DFT results

[GW (G0W0 from PBE)] Mg2CdZnO4 (P3m1, No. 156): calculated smallest direct gap = 2.092 eV
[PET-OMat-S (machine-learned potential)] Pt2CoIrSi4 (Pm, No. 6): shear modulus (Hill average) = 87.49 GPa, Young's modulus (Hill average) = 227.6 GPa, Poisson's ratio (Hill average) = 0.301, longitudinal speed of sound in a polycrystal = 5.289 km/s, transverse speed of sound in a polycrystal = 2.824 km/s, elastic Debye temperature = 387.3 K
[PET-MAD-S 1.6 (machine-learned potential)] Au2P3 (C2/m), +1.6% uniaxial strain along [010]: volume = 19.2 Å³/atom; vs observed: unstrained Au2P3 (C2/m): volume = 18.77 Å³/atom (diffraction)
[PBEsol] bcc nickel (remark: doubtful: the cell is unstable against strain in DFT): elastic constant C11 = 168.9 GPa, elastic constant C12 = 244.0 GPa, elastic constant C44 = 172.6 GPa
[HSE06@PBE] TlInS2-II (R-3m), +6.75% shear strain between [0001] and [11-20]: calculated smallest direct gap = 1.617 eV; vs observed: unstrained TlInS2 (layered, C2/c): smallest direct gap = 2.58 eV (10 K, absorption and reflection spectroscopy)
[r2SCAN] MnZn7Ge4O16 (P-1): net magnetic moment = 0.18 μB/atom
[LDA] cubic barium dichloride (Fm-3m, No. 225): elastic Debye temperature = 203.9 K
[r2SCAN+D3(BJ)] Ge3SiO8 (R-3, No. 148), (0001) in-plane biaxial strain of +1.2%: hole mass (harmonic mean over directions) = 0.896 m_e